crystal; symmetry; experiment; method; volume [Å³/atom]
PdPt3Au; C2/m; -; r²SCAN; 15.8
Cl2Pa2Rb3S5; I4/mmm; -; r2SCAN+rVV10; 31.4
Ag3Ca2Y; Cmmm; -; r²SCAN; 24.5
HfPd2Sn; Pmmn; -; r²SCAN; 17.6
CrGaRuV; F-43m; -; r²SCAN; 13.4
Ag8Al4Sc; I4/mmm; -; r²SCAN; 17.2
GaLi2Pt; F-43m; volume 13.97 Å³/atom (diffraction); r²SCAN; 13.6
AgInRuSc; F-43m; -; r²SCAN; 17.6